Computed values

SrPdNi₄ [No. 187]
functional: DFT-PBEsol
near-Fermi-level density of states (DOS, window half-width ≈ 0.2 eV): 1.147 states/eV per atom
near-E_F spin polarization: -46.28 %
largest local magnetic moment (spin contribution): 0.518 μ_B

C49 zirconium disilicide
functional: HSE12s+SOC
near-Fermi-level density of states (DOS, window half-width ≈ 0.2 eV): 0.235 states/eV per atom

ZnSbAs [P3m1], -4.5% biaxial strain in the (0001) plane
functional: DFT-PBEsol
near-Fermi-level density of states (DOS, window half-width ≈ 0.2 eV): 0.381 states/eV per atom
average v_F: 9.739 10⁵ m/s
E_strain: 27.75 meV/atom
average in-plane stress (tensile positive): -4.700 GPa

B2 iron monoaluminide, -0.8% biaxial strain parallel to (111)
functional: rev-vdW-DF2
near-Fermi-level density of states (DOS, window half-width ≈ 0.2 eV): 1.127 states/eV per atom
average v_F: 3.143 10⁵ m/s
near-E_F spin polarization: -67.96 %
largest local magnetic moment (spin contribution): 0.643 μ_B
E_strain: 1.984 meV/atom
average in-plane stress (tensile positive): -3.452 GPa
measured: unstrained FeAl (Pm-3m): ordered moment = 0 μB (for Fe)

ZrNiSi₂ [No. 31]
functional: SCAN
near-Fermi-level density of states (DOS, window half-width ≈ 0.2 eV): 0.272 states/eV per atom

A15 Ta₃Au
functional: DFT-r2SCAN
near-Fermi-level density of states (DOS, window half-width ≈ 0.2 eV): 1.383 states/eV per atom

SrRu2Pb2 [I4/mmm]
functional: DFT-HSE06
near-Fermi-level density of states (DOS, window half-width ≈ 0.2 eV): 0.343 states/eV per atom

WRu₃CoSi₅ [No. 99]
functional: OFR2
near-Fermi-level density of states (DOS, window half-width ≈ 0.2 eV): 0.478 states/eV per atom

AuAg [No. 11]
functional: DFT-r2SCAN
near-Fermi-level density of states (DOS, window half-width ≈ 0.2 eV): 0.246 states/eV per atom
average v_F: 12.38 10⁵ m/s

La2Co2Si [R-3m]
functional: DFT (LDA)
near-Fermi-level density of states (DOS, window half-width ≈ 0.2 eV): 1.089 states/eV per atom

Ir₂Pt₇ [No. 162]
functional: HISS
near-Fermi-level density of states (DOS, window half-width ≈ 0.2 eV): 1.157 states/eV per atom

Sc4ZrNi5 [P4/mmm], +4.5% shear strain between [001] and [100]
functional: DFT-PBEsol
near-Fermi-level density of states (DOS, window half-width ≈ 0.2 eV): 0.815 states/eV per atom
E_strain: 5.012 meV/atom
shear stress τ: 2.273 GPa